First-principles data

Q: What does DFT (LDA) give for Y$_{5}$Bi$_{4}$Se (110) [I4/m, no. 87] (thickness t = 13.7 Å)?
A: The density of states within about 0.2 eV of the Fermi level is 0.268 states/eV per atom.

Q: What does DFT (r2SCAN) give for a Sb-on-Ge substitution (SbGe) in SrCd$_{2}$Ge$_{2}$ [I4/mmm, no. 139] (sublattice concentration 1/10)?
A: The lattice constant a is 4.514 Å, the lattice constant c is 12.02 Å, the mean distance from the doped site to its 5 nearest neighbours is 2.948 Å and the change in volume per atom is 2.313 %.

Q: What does r2SCAN+D3(BJ) give for Bi$_{2}$Te [P$\bar{3}$m1, no. 164]?
A: The lattice constant a is 4.465 Å and the lattice constant c is 18.27 Å.
In the lab, it shows a = 4.469, c = 17.922 Å (295 K, synchrotron powder XRD).

Q: What does DFT (LDA) give for CoVO$_{4}$ (100) [C2/m, no. 12] (thickness t = 11.0 Å)?
A: The ionization potential is 7.70 eV.

Q: What does hybrid DFT (HSE06) give for a (110) slab of Hf$_{2}$Au$_{3}$ (about 7 Å thick, with silver in place of the outermost gold) (remark: doubtful)?
A: The density of states within about 0.2 eV of the Fermi level is 0.700 states/eV per atom.

Q: What does vdW-DF3-opt2 give for a Ge-on-Si substitution (GeSi) in LaZnSi [P6$_{3}$/mmc, no. 194] (sublattice concentration 1/12)?
A: The density of states within about 0.4 eV of the Fermi level is 0.614 states/eV per atom.

Task: estimate the DFT (LDA) result for PbCd$_{2}$ZnSe$_{4}$ (010) [Cm, no. 8] (thickness t = 6.4 Å) (remark: doubtful: it includes the strain energy of another functional's geometry).
Answer: surface energy 0.32 J/m²

Q: What does HISS give for Hf$_{10}$Ga$_{6}$C (10$\bar{1}$1) [P$\bar{3}$1m, no. 162] (thickness t = 8.7 Å) (remark: doubtful: it includes the strain energy of another functional's geometry)?
A: The surface energy is 2.17 J/m².

Task: estimate the DFT (r2SCAN) result for a neutral Ag-on-La antisite in La2AgBi [P4/mmm] (32-atom cell).
Answer: mean outward shift of the defect site's first shell of neighbours -0.097 Å and largest shift of a host atom 0.324 Å

Task: estimate the PET-OMAD-S+D3(BJ) (machine-learned potential) result for Zn$_{3}$Hg$_{5}$Se$_{4}$Te$_{4}$ [Cm, no. 8].
Answer: volume 27.8 Å³ per atom

Task: estimate the DFT-PBEsol result for BeZnS$_{2}$ (010) [Pmc2$_{1}$, no. 26] (thickness t = 6.3 Å).
Answer: ionization potential 6.08 eV

Task: estimate the optB88-vdW result for the (100) surface of KAuBr3 [C2/m] (21.5 Å film).
Answer: ionization potential 5.73 eV

Q: What does MACE-MPA-0 (machine-learned potential) give for a Bi-on-Sn substitution (BiSn) in Cu$_{2}$CdSnS$_{2}$Se$_{2}$ [Fmm2, no. 42] (sublattice concentration 1/4)?
A: The substitution energy is 0.81 eV.

Q: What does DFT-PBEsol give for SrCaAuZn (010) [Amm2, no. 38] (thickness t = 8.6 Å)?
A: The work function is 3.05 eV.

Q: What does MACE-MPA-0 (machine-learned potential) give for Al$_{2}$SiSe [I$\bar{4}$2d, no. 122]?
A: The energy of formation is -0.27 eV per atom.

Q: What does HSE12 give for Cs$_{2}$NiPo$_{2}$ [Immm, no. 71]?
A: The calculated smallest direct gap is 1.987 eV and the hole mass (harmonic mean over directions) is 0.510 m_e.